ordered Sc0.5Al0.5N [R3m, No. 160], +2% biaxial strain in the (0001) plane by PET-OMAD-S (machine-learned potential) (remark: without LO-TO splitting) => highest phonon wavenumber at q = 0 (without LO–TO splitting) 674 cm-1
BiGa3Se6 [Pm] by r2SCAN+D3(BJ) (remark: without LO-TO splitting) => highest phonon wavenumber at q = 0 (without LO–TO splitting) 299 cm-1
silver thiophosphate [P-43m, No. 215], +0.5% biaxial strain in the (111) plane by r2SCAN (remark: without LO-TO splitting) => highest phonon wavenumber at q = 0 (without LO–TO splitting) 478 cm-1
LuAlB2O6 [R-3, No. 148] by r2SCAN (remark: without LO-TO splitting) => highest phonon wavenumber at q = 0 (without LO–TO splitting) 1249 cm-1
ordered Ta5Mo0.5W0.5 [C2/m, No. 12], +0.75% biaxial strain in the (001) plane by PBEsol (remark: without LO-TO splitting) => highest phonon wavenumber at q = 0 (without LO–TO splitting) 200 cm-1
trichromium silicide [Fm-3m, No. 225], +1.6% uniaxial strain along [001] by PBEsol (remark: without LO-TO splitting) => highest phonon wavenumber at q = 0 (without LO–TO splitting) 389 cm-1
ordered Ba0.5Sr0.25Ca0.25S [P2/m, No. 10] by HSE06 (remark: without LO-TO splitting) => highest phonon wavenumber at q = 0 (without LO–TO splitting) 251 cm-1
tellurium dioxide [Aea2, No. 41] by rVV10 (remark: without LO-TO splitting) => highest phonon wavenumber at q = 0 (without LO–TO splitting) 567 cm-1; vs experimental value: TeO2 (P43212): highest zone-centre phonon 786 cm⁻¹ (single crystal, 85 K, Raman scattering)
VCrB2 [Amm2, No. 38], at 10 GPa by PBEsol (remark: without LO-TO splitting) => highest phonon wavenumber at q = 0 (without LO–TO splitting) 852 cm-1
ordered Sn0.25Si0.125Ge0.625 [Cm, No. 8], +3% biaxial strain in the (001) plane, other dimensions held by PBEsol (remark: without LO-TO splitting) => highest phonon wavenumber at q = 0 (without LO–TO splitting) 342 cm-1
1T-palladium diselenide [P-3m1, No. 164], at 4 GPa by vdW-DF-C09 (remark: without LO-TO splitting) => highest phonon wavenumber at q = 0 (without LO–TO splitting) 233 cm-1; vs experimental value: PdSe2 (orthorhombic puckered pentagonal layered, Pbca) at ambient pressure: highest zone-centre phonon 271.5 cm⁻¹ (300 K, Raman)
CaAl2C2 [P-3m1, No. 164] by PBEsol (remark: without LO-TO splitting) => highest phonon wavenumber at q = 0 (without LO–TO splitting) 596 cm-1
palladium monosilicide [P2_13, No. 198] by PBEsol (remark: without LO-TO splitting) => highest phonon wavenumber at q = 0 (without LO–TO splitting) 280 cm-1
Zn3In2O6 [R3m, No. 160] by PET-OMAD-S (machine-learned potential) (remark: without LO-TO splitting) => highest phonon wavenumber at q = 0 (without LO–TO splitting) 707 cm-1
ordered AgZnInTe0.5Se2.5 [P1, No. 1] by r2SCAN (remark: without LO-TO splitting) => highest phonon wavenumber at q = 0 (without LO–TO splitting) 228 cm-1
GeTa3C3Sn [Amm2] by r2SCAN (remark: without LO-TO splitting) => highest phonon wavenumber at q = 0 (without LO–TO splitting) 642 cm-1
Ru2Si [Fm-3m], at 12 GPa by r2SCAN (remark: without LO-TO splitting) => highest phonon wavenumber at q = 0 (without LO–TO splitting) 435 cm-1
Ag2ZnSiS4 [Pc, No. 7], -1% uniaxial strain along [001] by MACE-MPA-0 (machine-learned potential) (remark: without LO-TO splitting) => highest phonon wavenumber at q = 0 (without LO–TO splitting) 486 cm-1
ordered ZnSe0.6S0.2Te0.2 [Cm, No. 8], -1% biaxial strain in the (001) plane by r2SCAN (remark: without LO-TO splitting) => highest phonon wavenumber at q = 0 (without LO–TO splitting) 310 cm-1
FeC2N2S2 [C2/m, No. 12], +0.75% uniaxial strain along [100] by rVV10 (remark: not the ground state; without LO-TO splitting) => highest phonon wavenumber at q = 0 (without LO–TO splitting) 2047 cm-1
Ba2Nb2O7 [C2/m, No. 12], at 16 GPa by r2SCAN (remark: without LO-TO splitting) => highest phonon wavenumber at q = 0 (without LO–TO splitting) 854 cm-1
InGa4N2As3 [R3m, No. 160] by optPBE-vdW (remark: without LO-TO splitting) => highest phonon wavenumber at q = 0 (without LO–TO splitting) 579 cm-1
Lu2ZrIn [P4/mmm, No. 123] by HISS (remark: without LO-TO splitting) => highest phonon wavenumber at q = 0 (without LO–TO splitting) 152 cm-1
InAl5P3Sb3 [P3m1] by PBEsol (remark: without LO-TO splitting) => highest phonon wavenumber at q = 0 (without LO–TO splitting) 428 cm-1
gamma′-tetracobalt nitride by PET-OMat-S (machine-learned potential) (remark: without LO-TO splitting) => highest phonon wavenumber at q = 0 (without LO–TO splitting) 626 cm-1
MgLaIrGe2 [I-4m2, No. 119] by PBEsol (remark: without LO-TO splitting) => highest phonon wavenumber at q = 0 (without LO–TO splitting) 311 cm-1
TaTi2Mo5 [I4/mmm, No. 139] by EAM (force field) (remark: without LO-TO splitting) => highest phonon wavenumber at q = 0 (without LO–TO splitting) 306 cm-1
SrCaSb [I4/mmm], at 6 GPa by LDA+SOC (remark: without LO-TO splitting) => highest phonon wavenumber at q = 0 (without LO–TO splitting) 238 cm-1
ordered Sn0.3Si0.7 [I-4m2, No. 119], at 1.5 GPa by r2SCAN (remark: without LO-TO splitting) => highest phonon wavenumber at q = 0 (without LO–TO splitting) 476 cm-1
In2GaAlSb4 [P-4m2] by PBEsol (remark: without LO-TO splitting) => highest phonon wavenumber at q = 0 (without LO–TO splitting) 309 cm-1
LiSc2TaO6 [R3], +2.25% biaxial strain in the (0001) plane, other dimensions held by MACE-MPA-0 (machine-learned potential) (remark: without LO-TO splitting) => highest phonon wavenumber at q = 0 (without LO–TO splitting) 710 cm-1
MoCu3 [Fm-3m] by PBEsol (remark: without LO-TO splitting) => highest phonon wavenumber at q = 0 (without LO–TO splitting) 233 cm-1